Calculated properties

With r2SCAN+rVV10, we obtain for CrMnSb2O8 (100) in No. 65 (9.6-Å-thick slab) (remark: not the ground state) a net magnetic moment of 0.5 μB per atom.
With DFT-PBEsol, we obtain for a neutral Sn vacancy in Hf5AlSn2 in C2/c (32-atom cell, from the pure elements) a formation energy of 3.6 eV.
With DFT (r2SCAN), we obtain for Ba6Pd2Zn (11-20) in No. 162 (3.9-Å-thick slab) a work function of 2.3 eV.
With r2SCAN+SOC, we obtain for arsenic replacing phosphorus (As_P) in TaRhP in No. 62 (sublattice concentration 1/8) (remark: doubtful: it includes the strain energy of another functional's geometry) a substitution energy of 1.0 eV.
With DFT (r2SCAN), we obtain for neutral fluorine at an interstitial site (F_i) in Ca6FeN5 in No. 193 (24-atom cell, μi = μi(pure element)) a formation energy of -4.5 eV.
With r2SCAN+rVV10, we obtain for TaNi6Cu5 in No. 10 a formation energy of 0.0 eV per atom.
With PET-OMAD-S (machine-learned potential), we obtain for the (110) surface of SrSn2Se3 in Pmc21 (11.3 Å film) a surface energy of 0.4 J/m².
Calculations on a neutral vacancy on the carbon sublattice (V_C) (next to 4 Mo, 1 Ta and 1 W) in TaW2Mo3C3 in No. 8 (27-atom cell, μi = μi(pure element)) with DFT-PBEsol yield a formation energy of 1.1 eV.
Calculations on Nb8In (110) in No. 139 (6.9-Å-thick slab) with DFT-PBEsol yield a density of states within about 0.2 eV of the Fermi level of 1.423 states/eV per atom.
Calculations on Rb2Li2ZrTe4 in No. 5 with DFT (LDA) yield a calculated widest gap near the Fermi level of 1.556 eV and a calculated gap between filled and empty levels of 1.556 eV.
With hybrid DFT (HSE06), we obtain for gallium replacing tin (Ga_Sn) (site 1 of 2) in AuAg12Sn3 in No. 38 (sublattice concentration 1/6) a substitution energy of 0.1 eV.
With PET-OMat-S (machine-learned potential), we obtain for vanadium replacing cadmium in cadmoselite (CdSe) (sublattice concentration 1/18) a substitution energy of 1.0 eV.
With DFT (r2SCAN), we obtain for a sheet of Pt3PdSe8 an ionization potential of 5.9 eV.
With DFT (r2SCAN), we obtain for a neutral vacancy on the tin sublattice (V_Sn) in In3Sn in No. 123 (32 atoms/cell) a mean outward shift of the defect site's first shell of neighbours of -0.089 Å and a largest shift of a host atom of 0.209 Å.
With PET-OMAD-S (machine-learned potential), we obtain for GaAl4PAs4 in No. 8 an elastic Debye temperature of 368.1 K.
With DFT (LDA), we obtain for NaHF2 in No. 58 (remark: doubtful) a hole mass (harmonic mean over directions) of 6.979 m_e.
With r2SCAN+rVV10, we obtain for Pd substituting for Au in NiAu2 in I4/mmm (1 in 18) (remark: doubtful: it includes the strain energy of another functional's geometry) a substitution energy of -0.3 eV.
Calculations on a neutral Zn vacancy in ZnIn2GeO6 in C2/m (40-atom cell, from the pure elements) with PET-OMAD-S (machine-learned potential) yield a formation energy of 5.0 eV.
Calculations on Y2Rh2Zn in No. 15 with HSE12s yield a density of states within about 0.2 eV of the Fermi level of 0.434 states/eV per atom.
Calculations on Zn2HgS3 in No. 36 with r2SCAN+D3(BJ)-ATM+SOC yield a hole mass (harmonic mean over directions) of 0.382 m_e.
Calculations on iron replacing tantalum (Fe_Ta) in a sheet of HfTaS3Se (sublattice concentration 1/6) with DFT (r2SCAN) (remark: doubtful) yield a work function of 5.3 eV.
Experimentally, undoped LaGaO3 (Pnma) has a band gap of 4.4 eV. With DFT-PBEsol, we obtain for Ti substituting for La in orthorhombic LaGaO3 in Pnma (1 in 8) a calculated widest gap near the Fermi level of 2.940 eV and a calculated gap between filled and empty levels of 0.197 eV.
Calculations on SrMg2Ti2O7 in No. 8 with hybrid DFT (HSE06) yield a volume of 11 Å³ per atom.
With hybrid DFT (HSE06), we obtain for tellurium replacing calcium (Te_Ca) (site 2 of 2) in Ca3V2O8 in No. 12 (sublattice concentration 1/12) (remark: doubtful: two programs disagree under PBEsol) a largest spin moment on one atom of 0.395 μB.